## CGaMnV (P6̄m2, No. 187)
DFT (r2SCAN) results
remark: doubtful
volume: 12 Å³/atom

## Al₈MoTi₃ (Cm, No. 8)
DFT (r2SCAN) results
volume: 15 Å³/atom

## orthorhombic S₂Si (Ibam, No. 72)
HSE06+D3 results
theoretical smallest direct gap: 4.502 eV

## Al₂GaIn₅N₂P₆ (Cm, No. 8), +1% axial strain in the [001] direction
DFT (r2SCAN) results
energy relative to the unstrained cell: 0.719 meV/atom
uniaxial stress, positive in tension: 1.160 GPa

## KO₂Sc (P6₃/mmc, No. 194), under an applied pressure of 10 GPa
PET-OMat-S (machine-learned potential) results
shear modulus (Hill average): 75.46 GPa
Young's modulus (Hill average): 191.6 GPa
elastic constant C11: 264.8 GPa
elastic constant C12: 92.66 GPa
elastic constant C13: 72.86 GPa
elastic constant C33: 244.2 GPa

## C6H8N2O2 (P21/c), +2% biaxial strain in the (010) plane
HSE06+D3 results
volume: 9 Å³/atom
measured: unstrained C6H8N2O2 (P21/c): volume 9.13 Å³/atom (100 K, diffraction)

## AgRu₈ (I4/mmm, No. 139)
DFT (r2SCAN) results
remark: doubtful: it includes the strain energy of another functional's geometry
energy of formation: 0.5 eV/atom

## PSeU (P4/nmm, No. 129)
DFT (PBEsol) results
bulk modulus: 102 GPa

## Al₅Cu₃ (C2/m, No. 12), under an applied pressure of 8 GPa
optB86b-vdW results
theoretical band gap: 0.0 eV

## CHN₅Te₃ (Cc, No. 9)
MACE-MPA-0 (machine-learned potential) results
remark: doubtful: it includes the strain energy of another functional's geometry
energy of formation: 0.5 eV/atom

## Mo₂Sn₂Te₁₀V (P3̄m1, No. 164)
r2SCAN+SOC results
net moment: 0.4 μB/atom

## NpPt₂ (Fd3̄m, No. 227)
DFT (PBEsol) results
density of states within about 0.2 eV of the Fermi level: 2.313 states/eV per atom
spin polarisation near the Fermi level: 87.83 %
largest spin moment on one atom: 3.804 μB
shear modulus (Hill average): 88.85 GPa
Young's modulus (Hill average): 232.2 GPa
elastic constant C11: 300.1 GPa